Computed values

zirconium tin oxide (ZrSnO$_{4}$) (space group Pmmm) was studied in r²SCAN+rVV10, where its density equals 6.10 g/cc and its cohesive energy equals 6.31 eV per atom.
actinium bismuth fluoride (AcBiF$_{6}$) (space group Pm$\bar{3}$) was studied in r²SCAN, where its density equals 8.98 g/cc, its formation energy with respect to competing phases equals 157 meV atom⁻¹ and its cohesive energy equals 4.82 eV per atom.
Na$_{5}$(CN$_{2}$)$_{2}$(N$_{3}$) (space group Cm) was studied in r²SCAN+rVV10, where its ΔH$_{f}$ equals -0.4 eV per atom.
PdAsP (space group C2) was studied in HSE, where its computed E$_{gap}$ equals 0.9 eV. When PdAsP (phase not stated) is measured, the band gap is 0.45 eV.
Within r²SCAN, calcium thulium sulfide (CaTm$_{2}$S$_{4}$) (space group Pnma) is found to have a maximum directional lattice thermal conductivity at 300 K from the Boltzmann transport equation with r2SCAN of 5.30 W/(m·K), a MFP below which phonons contribute 50% of κ$_{lat}$ at 300 K (r²SCAN, BTE) of 46.9 nm, an average LTC at 300 K excluding isotope scattering, from r2SCAN Boltzmann transport calculations of 3.65 W/(m·K) and a relative weight of four-phonon processes in the scattering of heat-conducting phonons at 300 K (r2SCAN Boltzmann transport) of 4 %.
Within r²SCAN, from the Fermi surface, KCd2As2 (space group I4/mmm) is found to have an average unscreened plasma frequency of 3.00 eV.
Within r²SCAN, silver oxide (Ag$_{28}$O$_{9}$) (space group P$\bar{4}$2m) is found to have a magnetic moment per atom of 0.0 Bohr magnetons per atom.
Within r²SCAN, strontium copper zinc hydride (Sr$_{3}$Cu$_{3}$ZnH) (space group R3m) is found to have a volume per atom of 24 Å³ per atom.
the Ca-Lu-Ni compound CaLuNi (space group Pmmn) was studied in r²SCAN, where its volume-normalized absorption cross-section of a small spherical particle in water, averaged over λ = 700–1350 nm equals 6.7 μm² per μm³ and its volume-normalized absorption cross-section of a small spherical particle in water, averaged over λ = 400–700 nm equals 30.6 μm² per μm³.
lithium beryllium fluoride (Li$_{2}$BeF$_{4}$) (space group Cmcm) was studied in r²SCAN+rVV10, where its magnetic moment per atom equals 0.0 Bohr magnetons per atom.
Mg6NiGa2 (space group P-62m) (no spin) was studied in r²SCAN, where its ΔH$_{f}$ equals -0.1 eV per atom.
CsSbO$_{3}$ (space group P2$_{1}$/m) (temperature: 300) was studied in Boltzmann equation in PET-OMAD, on a structure that the potential relaxed and DFT didn't, where its relative weight of the Wigner coherence term in κ$_{lat}$ at 300 K (BTE with an ML interatomic potential) equals 31 %, its 4ph share of the total scattering rate of heat-carrying phonons at 300 K (phonon BTE with an ML potential) equals 17 % and its phonon MFP at 50% of cumulative κ$_{L}$ at 300 K from the Boltzmann transport equation with an MLIP equals 3.0 nm.
Within HSE, molybdenum technetium aluminum boride (MoTc$_{3}$AlB$_{4}$) (space group Pmm2) is found to have a magnetic moment per atom of 0.0 Bohr magnetons per atom.
the Cs-Au compound CsAu (space group Pm$\bar{3}$m) was studied in DD-RSH-CAM with spin-orbit coupling, where its computed minimum direct energy gap less the fundamental gap with the dielectric-dependent range-separated hybrid DD-RSH-CAM equals 0.22 eV.
Th2COCl2 (space group P-4m2) was studied in r²SCAN, where its density equals 7.84 g/cc, its formation energy with respect to competing phases equals -35 meV atom⁻¹ and its cohesive energy equals 6.54 eV per atom.
InZrCl$_{4}$F (space group C2/m) was studied in r²SCAN, where its magnetic moment per atom equals 0.0 Bohr magnetons per atom.
Sn2Nb2O7 (space group I41) was studied in r²SCAN with independent particles and HSE06's gap, at long wavelengths, where its independent-particle birefringence Δn in the long-wavelength limit equals 0.080 and its static refractive index in the independent-particle approximation equals 2.60.
Within HSE, calcium protactinium nitride (CaPa$_{2}$N$_{4}$) (space group Fd$\bar{3}$m) is found to have a computed smallest valence-to-conduction band separation at the same k-point of 3.58 eV and a bandgap calculated with spin–orbit coupling (SOC) of 3.19 eV.
Ga$_{2}$Te$_{2}$Se (space group Cc) was studied in r²SCAN+rVV10, averaged at 300 K, where its average hole effective mass equals 0.61 m_e.
TlIBr (space group I$\bar{4}$m2) was studied in r²SCAN+rVV10, where its magnetic moment per atom equals 0.0 Bohr magnetons per atom.
monoclinic Li$_{2}$TiO$_{3}$ was studied in HSE, where its volume per atom equals 9 Å³ per atom. In the lab, Li2TiO3 (C2/c) shows a volume of 8.86 Å³/atom (diffraction).
Be2As2Te (space group P2221) was studied in HSE, where its computed E$_{gap}$ equals 1.9 eV.
Pb$_{2}$(BO$_{3}$)F (space group Cm) was studied in HSE, where its high-frequency dielectric constant equals 3.31, its lowest zone-center optical phonon frequency equals 56 cm-1, its highest Γ-point phonon frequency including LO–TO splitting equals 1384 cm-1 and its average frequency ω$_{avg}$ of the polar lattice vibrations equals 89 cm-1.
the Li-Os-Al compound LiOsAl$_{2}$ (space group Fm$\bar{3}$m) was studied in r²SCAN, where its volume per atom equals 14 Å³ per atom.
Within r²SCAN, RbTaB$_{2}$O$_{6}$ (space group Cm) is found to have a high-frequency dielectric constant of 3.09, a lowest zone-center optical phonon frequency of 38 cm-1, a highest Γ-point phonon frequency including LO–TO splitting of 1515 cm-1 and an average frequency ω$_{avg}$ of the polar lattice vibrations of 87 cm-1.
Within r²SCAN+rVV10, AgSbO$_{3}$ (space group Fd$\bar{3}$m) is found to have a volume per atom of 13 Å³ per atom. As measured, it has a volume of 13.44 Å³/atom (298 K, diffraction).
Within r²SCAN+rVV10, mercury zinc telluride (HgZn$_{4}$Te$_{5}$) (space group Imm2) is found to have a ΔH$_{f}$ of -0.5 eV per atom.
rubidium barium antimonide (RbBaSb) (space group P6$_{3}$/mmc) was studied in r²SCAN+rVV10, where its magnetic moment per atom equals 0.0 Bohr magnetons per atom.
Within r²SCAN, the Ti-Ag-In compound Ti$_{2}$Ag$_{2}$In (space group I4/mmm) is found to have a density of 7.84 g/cc, a formation energy with respect to competing phases of 47 meV atom⁻¹, a cohesive energy of 3.58 eV per atom and a N(E$_{F}$) of 0.57 per eV per atom.
Within r²SCAN, bismuth niobium selenide (BiNbSe$_{2}$) (space group P6$_{3}$/mmc) is found to have a volume per atom of 24 Å³ per atom.
La4PtZn (space group Pmn21) was studied in r²SCAN, where its r2SCAN resistivity of a square wire of width 8 nm at 300 K equals 189.5 micro-ohm cm.
Within r²SCAN, Ho2Cu2GaSi (space group P3m1) is found to have a volume per atom of 18 Å³ per atom.